Computed values

## Mg4As2Te [P4/mmm]
GGA-PBEsol results
near-Fermi-level density of states (DOS, window half-width ≈ 0.2 eV): 0.461 states/eV per atom

## nickel
GGA-PBE results
C12: 157.4 GPa
C44: 129.1 GPa
maximum site-projected spin moment: 0.657 μ_B
Poisson's ratio (Voigt–Reuss–Hill average): 0.295
polycrystalline longitudinal elastic wave velocity v$_l$: 5.971 km s⁻¹
isotropic aggregate V$_S$: 3.220 km s⁻¹
observed: C12 154.9 GPa (fcc, 298 K), C44 124.7 GPa (single crystal, 293 K, adiabatic), ordered moment 0.6 μB (fcc, for Ni, 0 K, neutron diffraction), Poisson's ratio 0.31 (polycrystal, 295 K), longitudinal speed of sound 6040 m/s (298 K), transverse speed of sound 3.15 km/s

## ZrSi [Fm-3m]
GGA-PBE results
remark: without LO-TO splitting
ω$_{max}$(Γ): 348 cm⁻¹

## rhombohedral AgLi$_3$Ni$_3$O$_8$ [R$\bar{3}$m], at 5 GPa
GGA-PBEsol results
a-axis lattice constant: 5.786 Å
c lattice constant: 13.76 Å
ρ$_{calc}$: 5.406 g/cm3
average nearest-neighbour interatomic distance: 1.938 Å
shortest Ag nearest-neighbour distance: 2.089 Å
longest Ag bond length in the first coordination shell: 2.089 Å

## Sn3SiO8 [P2]
PET-OMat-S (machine-learned potential) results
cell volume per atom: 11.2 Å3/atom

## orthorhombic HInO$_2$ [Pmn2$_1$]
PET-OMAD-S (machine-learned potential) results
B$_0$: 130 GPa

## trigonal SSeSn [P$\bar{3}$m1]
PBE+D3(BJ) results
formation energy per atom: -0.20 eV/atom

## cubic BaCl2 [Fm-3m], +1.5% uniaxial strain along [001]
GGA-PBEsol results
lowest q = 0 optical phonon frequency ν$_{opt}$ (minus sign if imaginary): 128.5 cm⁻¹
mean high-frequency relative permittivity: 3.020

## tetragonal CdK$_2$Se$_4$Si [I$\bar{4}$], +0.5% uniaxial strain along [110]
PET-OMAD-S (machine-learned potential) results
remark: without LO-TO splitting
ω$_{max}$(Γ): 407 cm⁻¹

## hexagonal MoSe$_8$W$_3$ [P$\bar{6}$m2]
LAK results
remark: doubtful: it includes the strain energy of another functional's geometry
formation energy per atom: -0.52 eV/atom

## rutile tin dioxide [P4$_2$/mnm], +2% biaxial strain in the (001) plane
DFT-LDA results
strain perpendicular to the (001) plane: -1.332 %

## orthorhombic B$_6$Fe$_4$La$_3$Ru$_4$ [Fmm2], +3% shear strain between [010] and [100]
GGA-PBEsol results
magnetization M: 0.16 μB per atom

## cubic lutetium monotelluride [F$\bar{4}$3m]
r2SCAN+SOC results
near-Fermi-level density of states (DOS, window half-width ≈ 0.2 eV): 0.534 states/eV per atom
Fermi-surface average of v$_F$: 5.573 10⁵ m/s

## rhombohedral BrClNa$_2$ [R$\bar{3}$m], +1% biaxial strain in the (10-10) plane
GLLB-SC results
calculated E$_g$: 7.92 eV

## tetragonal AlLiN$_4$Si$_2$ [I$\bar{4}$]
PET-OMAD-S+D3(BJ) (machine-learned potential) results
cell volume per atom: 9.5 Å3/atom

## α-quartz silica
MACE-MPA-0 (machine-learned potential) results
cell volume per atom: 13.4 Å3/atom
observed: volume 12.58 Å³/atom (298 K, diffraction)

## monoclinic GaInO$_3$ [Cm]
DFT-LDA results
electron band mass: 0.18 m_e

## tetragonal LaPtSi [I4$_1$md]
SevenNet-0 (machine-learned potential) results
cell volume per atom: 22.4 Å3/atom

## orthorhombic CoPtW$_2$ [Pmm2]
SevenNet-l3i5 (machine-learned potential) results
formation energy per atom: -0.07 eV/atom

## orthorhombic SSe$_3$TeZn$_5$ [Imm2]
Stillinger-Weber (force field) results
cell volume per atom: 23.4 Å3/atom

## orthorhombic aluminum antimonide [Cmcm], +3% uniaxial strain along [010]
GGA-PBE results
remark: without LO-TO splitting
ω$_{max}$(Γ): 239 cm⁻¹
observed: unstrained AlSb (F-43m): highest zone-centre phonon 319 cm⁻¹ (infrared reststrahlen reflectivity)

## monoclinic N$_5$Sc$_4$Y [C2/m]
SevenNet-l3i5+D3(BJ) (machine-learned potential) results
Voigt–Reuss–Hill shear modulus: 135.6 GPa
VRH-averaged elastic modulus E: 329.6 GPa
Poisson's ratio (Voigt–Reuss–Hill average): 0.215
polycrystalline longitudinal elastic wave velocity v$_l$: 8.886 km s⁻¹
isotropic aggregate V$_S$: 5.354 km s⁻¹
Debye temperature (elastic): 772.2 K

## trigonal AgBr$_2$K [P$\bar{3}$m1], on the lattice of KAgCl2
HSE06@PBE results
calculated smallest valence-to-conduction band gap at the same k-point: 3.986 eV

## cubic sodium iodide [Fm$\bar{3}$m]
GW (G0W0@PBE) results
calculated smallest valence-to-conduction band gap at the same k-point: 5.805 eV
observed: band gap 5.96 eV (from Wannier series limit, n=1 and 2 lines, optical exciton series)

## tetragonal K$_2$NbO$_6$Ta [P4/mmm]
DFT-LDA results
a-axis lattice constant: 3.960 Å
c lattice constant: 7.919 Å
ρ$_{calc}$: 5.992 g/cm3
average nearest-neighbour interatomic distance: 2.141 Å

## orthorhombic C$_2$Ge$_2$PbSi$_3$ [Amm2], at 10 GPa
DFT-LDA results
near-Fermi-level density of states (DOS, window half-width ≈ 0.2 eV): 0.230 states/eV per atom

## monoclinic BrClV [Cm], +1% uniaxial strain along [100]
PBE+D3(BJ) results
cell volume per atom: 22.4 Å3/atom

## orthorhombic GeO$_8$Sn$_3$ [Cmmm], +2% uniaxial strain along [010]
PET-OMAD-S (machine-learned potential) results
E$_{strained}$ − E$_{unstrained}$: 4.864 meV/atom
σ$_{uniaxial}$ (tensile > 0): 6.584 GPa

## cubic Co$_2$Zr [Fd$\bar{3}$m]
r²SCAN results
cell volume per atom: 13.3 Å3/atom
observed: volume 13.89 Å³/atom (diffraction)

## ZrSnSe4, sheet, +1.5% biaxial strain in its plane
PET-OMat-S+D3(BJ) (machine-learned potential) results
remark: without LO-TO splitting
ω$_{max}$(Γ): 247 cm⁻¹

## monoclinic FeIrMg$_2$O$_6$ [P2$_1$/c]
PBE+U results
formation energy per atom: -2.01 eV/atom

## rhombohedral MgO$_2$Zn [R$\bar{3}$m], +2% biaxial strain in the (0001) plane
GLLB-SC results
remark: doubtful
directionally averaged hole effective mass (harmonic mean): 1.575 m_e